{"formula": "GeSb2Se4", "case": "nanosheet", "xc": "PBEsol", "remark": "doubtful", "IP [eV]": 5.55}
{"formula": "wurtzite CdS(10-10) surface", "sg": "P6_3mc", "case": "7.1-Å-thick slab", "xc": "PBE+D3(BJ)", "IP [eV]": 5.92, "expt.": "CdS (P63mc): ionisation energy 7.21 eV"}
{"formula": "GaAlTeO6(100) surface", "sg": "P-42_1m", "case": "4.6-Å-thick slab", "xc": "PBE", "IP [eV]": 8.02}
{"formula": "PbBr2", "sg": "P63mc", "case": "sheet, 1 layer", "xc": "HSE03", "IP [eV]": 7.64}
{"formula": "Mo2S3Se", "sg": "Cm", "case": "sheet, 2 layers", "xc": "PBE+D3(BJ)", "remark": "doubtful", "IP [eV]": 5.67}
{"formula": "WSTe", "case": "neutral S-on-Te antisite in a sheet, 36-atom cell", "xc": "PBE", "remark": "doubtful", "IP [eV]": 4.34}
{"formula": "NaCl-type SnSe(001) surface", "case": "9.0-Å-thick slab", "xc": "PBE", "IP [eV]": 4.20, "expt.": "SnSe (orthorhombic (GeS-type, Pnma)): ionisation energy 4.92 eV ((100) face, XPS secondary cut-off)"}
{"formula": "SrGeTeS6", "sg": "P312", "case": "(11-20) surface, 6.3 Å film", "xc": "r2SCAN", "remark": "doubtful: the cells may differ in a second way, such as a distortion that only some of them made, so their differences needn't come from the stated change", "IP [eV]": 6.63}
{"formula": "orthorhombic GeSe", "case": "nanosheet, 2-layer slab", "xc": "LDA", "IP [eV]": 4.94, "expt.": "GeSe (orthorhombic (GeS-type, Pnma)): ionisation energy 5.47 eV (photoemission)"}
{"formula": "Ga3AlSb4", "sg": "P3m1", "case": "(11-20) surface, 8.6 Å film", "xc": "PBEsol", "IP [eV]": 4.89}
{"formula": "CuPt-ordered In2SbAs", "sg": "R3m", "case": "(11-20) surface, 8.9 Å film", "xc": "LDA", "IP [eV]": 4.92}
{"formula": "Sc4InN5", "sg": "Immm", "case": "(010) surface, 4.5 Å film", "xc": "PBEsol", "IP [eV]": 3.90}
{"formula": "rock-salt YN", "sg": "Fm-3m", "case": "(001) surface, 14.6 Å film", "xc": "HSE06@PBE", "IP [eV]": 3.94}
{"formula": "Ge2Si(100) surface", "sg": "C2/m", "case": "film thickness: 5.9 Å, termination: H", "xc": "PBEsol", "IP [eV]": 4.56}
{"formula": "BSb(110) surface", "sg": "F-43m", "case": "9.2-Å-thick slab", "xc": "PBEsol", "IP [eV]": 4.71}
{"formula": "15R-ZnS(11-20) surface", "sg": "R3m", "case": "5.8-Å-thick slab", "xc": "PBE", "IP [eV]": 6.15, "expt.": "ZnS (phase not stated): ionisation energy 7.5 eV"}
{"formula": "MgHf2N3I", "sg": "P4/mmm", "case": "(110) surface, 6.7 Å film", "xc": "PBE", "IP [eV]": 4.85}
{"formula": "Li2HCl(11-20) surface", "sg": "R-3m", "case": "15.0-Å-thick slab", "xc": "PBE", "IP [eV]": 5.69}
{"formula": "BiSbS3", "case": "nanosheet", "xc": "LAK", "remark": "doubtful", "IP [eV]": 6.13}
{"formula": "hexagonal La2O3(001) surface", "sg": "P-3m1", "case": "18.1-Å-thick slab", "xc": "PBEsol", "IP [eV]": 5.53}
{"formula": "CdBr2", "case": "nanosheet", "xc": "r2SCAN", "IP [eV]": 7.63}
{"formula": "Au2O3(010) surface", "sg": "Fdd2", "case": "9.6-Å-thick slab", "xc": "PBE", "IP [eV]": 6.49}
{"formula": "Mg2CdZnO4(010) surface", "sg": "Amm2", "case": "8.0-Å-thick slab", "xc": "PBE+D3", "IP [eV]": 4.82}
{"formula": "GaBSb2", "sg": "R3m", "case": "(11-20) surface, 8.0 Å film", "xc": "PBEsol", "IP [eV]": 4.68}
{"formula": "ordered Al0.5Ga0.5P(11-20) surface", "sg": "P3m1", "case": "3.9-Å-thick slab", "xc": "HSE06@PBE", "IP [eV]": 6.37}
{"formula": "BeCdZnSe3", "sg": "P3m1", "case": "(11-20) surface, 4.0 Å film", "xc": "PBEsol+D3(BJ)", "IP [eV]": 6.05}
{"formula": "NbNO(110) surface", "sg": "I4_1md", "case": "9.7-Å-thick slab", "xc": "PBEsol", "IP [eV]": 6.34}
{"formula": "WMoS4", "case": "sheet", "xc": "PBEsol", "IP [eV]": 5.82}
{"formula": "InGaSSe", "sg": "R3m", "case": "nanosheet, 2-layer slab", "xc": "PBE0@PBE", "remark": "doubtful", "IP [eV]": 6.07}
{"formula": "wurtzite CdTe(11-20) surface", "sg": "P6_3mc", "case": "9.4-Å-thick slab", "xc": "PBE", "IP [eV]": 5.44, "expt.": "CdTe (F-43m): ionisation energy 5.78 eV"}
{"formula": "Ruddlesden-Popper Rb2CdCl4(100) surface", "case": "13.0-Å-thick slab", "xc": "PBEsol", "IP [eV]": 6.21}
{"formula": "GaAlPSb(11-20) surface", "sg": "P3m1", "case": "4.1-Å-thick slab", "xc": "HSE06+D3(BJ)", "IP [eV]": 5.89}